{"compound": "SnMg2Ca2Ge", "space_group": "Imma", "method": "MACE-MPA-0 (machine-learned potential)", "volume [Å³/atom]": 25.6}
{"compound": "ytterbium oxide selenide", "space_group": "P-3m1", "method": "PBEsol", "remark": "doubtful", "volume [Å³/atom]": 16.4, "measured": "volume = 16.41 Å³/atom (diffraction)"}
{"compound": "ScSeF", "space_group": "C2/m", "method": "HSE06+D3", "volume [Å³/atom]": 17.9}
{"compound": "yttrium sesquisulfide", "space_group": "P-3m1", "method": "r²SCAN+D3(BJ)", "volume [Å³/atom]": 25.1, "measured": "Y2S3 (P21/m): volume = 23.57 Å³/atom (293 K, diffraction)"}
{"compound": "Al2PSb", "space_group": "R3m", "system": "under 4 GPa", "method": "r2SCAN", "volume [Å³/atom]": 23.5}
{"compound": "AlGa2BAs4", "space_group": "I-42m", "method": "r2SCAN", "volume [Å³/atom]": 20.2}
{"compound": "4H-carborundum", "space_group": "P63mc", "method": "PBEsol+D3(BJ)", "volume [Å³/atom]": 10.2, "measured": "SiC (R3m): volume = 10.36 Å³/atom (diffraction)"}
{"compound": "niobium metal", "system": "(001)-plane biaxial strain: -2%", "method": "GFN1-xTB (tight binding)", "volume [Å³/atom]": 18.7, "measured": "unstrained Nb (Im-3m): volume = 18.56 Å³/atom (diffraction)"}
{"compound": "tetrapalladium sulfide", "space_group": "P-421c", "method": "r²SCAN+D3(BJ)", "volume [Å³/atom]": 14.6}
{"compound": "CdBaO2", "space_group": "P3121", "method": "PET-OMat-S (machine-learned potential)", "volume [Å³/atom]": 20.6, "measured": "CdBaO2 (Pnma): volume = 16.86 Å³/atom (diffraction)"}
{"compound": "B19 TiPt", "space_group": "Pmma", "system": "+2% biaxial strain in the (001) plane", "method": "EAM (force field)", "volume [Å³/atom]": 16.5, "measured": "unstrained TiPt (Pm-3m): volume = 16.26 Å³/atom (diffraction)"}
{"compound": "TiZrHfO6", "space_group": "P3m1", "method": "rVV10", "volume [Å³/atom]": 13.5}
{"compound": "zinc blende gallium(III) nitride", "method": "PBEsol", "volume [Å³/atom]": 11.4, "measured": "GaN (P63mc): volume = 11.52 Å³/atom (diffraction)"}
{"compound": "NiTeSe", "space_group": "Pmn21", "method": "MACE-MPA-0 (machine-learned potential)", "volume [Å³/atom]": 20.5}
{"compound": "CuPd", "space_group": "R-3m", "method": "PET-MAD-S 1.6 (machine-learned potential)", "volume [Å³/atom]": 13.4, "measured": "CuPd (Pm-3m): volume = 13.34 Å³/atom (diffraction)"}
{"compound": "PdZr2Si2", "space_group": "Immm", "method": "PBEsol", "volume [Å³/atom]": 16.6}
{"compound": "Hf3Fe2MnSb6", "space_group": "P-31m", "method": "SevenNet-0 (machine-learned potential)", "remark": "doubtful: it relaxed to a cell whose proportions differ from the given one's by over 8%", "volume [Å³/atom]": 21.3}
{"compound": "Al3ScN4", "space_group": "R3m", "method": "PBEsol", "volume [Å³/atom]": 11.4}
{"compound": "AlGa3SbAs3", "space_group": "P3m1", "method": "SevenNet-l3i5 (machine-learned potential)", "volume [Å³/atom]": 25.2}
{"compound": "Ga6ScY2", "space_group": "P6/mmm", "method": "LAK", "volume [Å³/atom]": 20.8}
{"compound": "Mn2Pb3Se2Te3", "space_group": "R3m", "method": "PBEsol", "remark": "not the ground state", "volume [Å³/atom]": 27.1}
{"compound": "LiSb3O4Cl2", "space_group": "Amm2", "method": "vdW-DF3-opt2", "volume [Å³/atom]": 16.5}
{"compound": "GaLiCs2F6", "space_group": "Fm-3m", "method": "PBEsol", "volume [Å³/atom]": 15.3, "measured": "GaLiCs2F6 (P-3m1): volume = 17.20 Å³/atom (diffraction)"}
{"compound": "Bi2SrO4", "space_group": "R-3m", "system": "+1.5% [11-20] uniaxial strain", "method": "PBEsol+D3(BJ)", "volume [Å³/atom]": 18.7}
{"compound": "Sr2Li2HfSe5", "space_group": "C2/m", "system": "-1% biaxial strain in the (001) plane", "method": "PET-OMAD-S (machine-learned potential)", "volume [Å³/atom]": 23.4}
{"compound": "TiHfSe2Te2", "space_group": "P3m1", "method": "r²SCAN+rVV10", "volume [Å³/atom]": 26.5}
{"compound": "CoNiGa2Ge2", "space_group": "P-4m2", "method": "PBEsol", "volume [Å³/atom]": 14.1}
{"compound": "Ga2S2Te", "space_group": "I41md", "system": "(110)-plane biaxial strain: -0.75%", "method": "MACE-MPA-0 (machine-learned potential)", "volume [Å³/atom]": 27.1}
{"compound": "ilmenite-type NiMnO3", "space_group": "R-3", "system": "(0001)-plane biaxial strain: -2%", "method": "PBEsol", "volume [Å³/atom]": 8.8}
{"compound": "WMoGa", "space_group": "I4mm", "method": "vdW-DF3-opt2", "volume [Å³/atom]": 15.4}
{"compound": "Tl3AgAs2Se2", "space_group": "P-4m2", "method": "r2SCAN", "volume [Å³/atom]": 30.1}
{"compound": "SnCu2MgSe4", "space_group": "P-42m", "method": "PET-OMat-S (machine-learned potential)", "volume [Å³/atom]": 24.7}